Calculated properties

BiY$_3$O$_4$Se$_2$ [No. 38] (+0.5% equibiaxial strain in (010)) was studied in PET-MAD-S 1.6 (machine-learned potential), where its atomic volume equals 18 Å³ per atom.

GaIn$_2$Sb$_3$ [No. 156] was studied in PET-OMat-S (machine-learned potential) (remark: without LO-TO splitting), where its highest optical phonon frequency at Γ equals 192 cm-1.

HfTi$_2$CN$_2$ [No. 156] (+1% [0001] uniaxial strain) was studied in rSCAN, where its computed energy band gap equals 0.0 eV.

Zr$_3$Ge$_3$N$_8$ [No. 146] (under biaxial strain of +2.4% in the (0001) plane, other dimensions fixed) was studied in DFT-PBE, where its average distance from each atom to its closest neighbor equals 1.940 angstrom, its shortest N–neighbor distance in the first coordination shell equals 1.876 angstrom and its distance from nitrogen to the furthest atom in its first coordination sphere equals 2.113 angstrom.

Cu$_2$AgNi [No. 119] (+1.2% [110] uniaxial strain) was studied in DFT-r2SCAN, where its atomic volume equals 13 Å³ per atom.

Experimentally, ZnS (F-43m) has an electronic permittivity of 5.2 (sphalerite) and a refractive index of 2.364 (at 600 nm, minimum deviation in a prism). Experimentally, ZnS (wurtzite, P63mc) has a size of the birefringence of 0.004 (single crystal, at 1400 nm). zinc-blende ZnS [F-43m] was studied in DFT-PBEsol, where its average high-frequency dielectric constant equals 6.090, its static refractive index n(0) averaged over directions equals 2.468 and its extraordinary minus ordinary refractive index equals 0.000.

Within SevenNet-l3i5 (machine-learned potential), Co$_8$NbTa$_2$Ti [No. 156] is found to have an E$_{form}$ of -0.3 eV/atom.

V$_2$CuAuTe$_4$ [No. 187] was studied in PET-OMat-S (machine-learned potential), where its atomic volume equals 28 Å³ per atom.

AlGaO$_3$ [No. 31] (-0.5% equibiaxial strain in (001)) was studied in DFT-PBEsol, where its m$_e$* equals 0.39 m0.

When PdMn (P4/mmm) is measured, the band gap is 0 eV (metallic, no gap). PdMn [No. 166] was studied in RPBE (remark: not the ground state), where its computed energy band gap equals 0.0 eV.

Within DFT-PBE, SnPb$_3$Te$_4$ [No. 123] (-1.2% equibiaxial strain in (001)) is found to have a computed energy band gap of 0.4 eV.

Experiment gives SiO2 (P3221) at ambient pressure a volume of 12.57 Å³/atom (diffraction). fluorite-type SiO$_2$ (under 8 GPa) was studied in non-SCC DFTB (tight binding), where its atomic volume equals 7 Å³ per atom.

Within r²SCAN+rVV10, Mo$_3$WS$_4$Se$_4$ [No. 156] (+1% equibiaxial strain in (0001)) is found to have a direction-averaged hole mass m$_h$ (harmonic mean) of 0.861 m0.

Mg2SnS3 [Immm] was studied in DFT-PBEsol, where its atomic volume equals 20 Å³ per atom.

Zn$_2$MgTe$_3$ [No. 8] (+3% strain along the [100] axis, no transverse cell relaxation) was studied in rev-vdW-DF2, where its computed minimum direct band gap equals 1.054 eV.

Within DFT-r2SCAN, ThIrCd [P-62m] is found to have an E$_{form}$ of -0.7 eV/atom.

Within BLYP, GeSiO4 [P-3m1] is found to have a m$_e$* of 0.52 m0.

Ru$_2$NbTa [No. 123] was studied in revPBE, where its near-Fermi-level density of states (DOS, window half-width ≈ 0.2 eV) equals 0.893 states/eV per atom and its Fermi velocity averaged over the Fermi surface equals 3.904 10⁵ m/s.

PdFeSc [No. 74] was studied in MACE-MPA-0 (machine-learned potential) (remark: without LO-TO splitting), where its highest optical phonon frequency at Γ equals 261 cm-1.

PdNi [R-3m] (+2% biaxial strain in the (0001) plane, other dimensions held) was studied in DFT-r2SCAN, where its near-Fermi-level density of states (DOS, window half-width ≈ 0.2 eV) equals 0.580 states/eV per atom, its Fermi velocity averaged over the Fermi surface equals 4.937 10⁵ m/s, its spin polarization near the Fermi level equals -51.62 % and its maximum atom-resolved spin moment equals 1.005 Bohr magnetons.

Zn$_2$LiAu [No. 225] (at the lattice parameters of AuScZn$_2$) was studied in PET-OMAD-S (machine-learned potential), where its polycrystalline shear modulus in the Voigt-Reuss-Hill approximation equals 15.82 GPa, its aggregate Young's modulus Y (VRH) equals 43.24 GPa, its C$_{11}$ equals 55.98 GPa, its C$_{12}$ equals 53.21 GPa, its C$_{44}$ equals 46.28 GPa and its ν$_H$ equals 0.367.

Within DFT-PBEsol, TiNbRu2 [P4/mmm] (-1% biaxial strain in the (001) plane) is found to have an a of 4.331 angstrom, a cell length c of 3.144 angstrom, a mass density of 9.657 g cm⁻³, an average distance from each atom to its closest neighbor of 2.676 angstrom, a shortest Ti–neighbor distance in the first coordination shell of 2.676 angstrom and a distance from titanium to the furthest atom in its first coordination sphere of 2.676 angstrom.

Within DFT-PBEsol, rhombohedral HgGeO3 [R32, No. 155] (at 6 GPa) is found to have a volume change of -3.348 %.

InLiTl$_2$Cl$_6$ [No. 164] was studied in MACE-MPA-0 (machine-learned potential) (remark: without LO-TO splitting), where its highest optical phonon frequency at Γ equals 294 cm-1.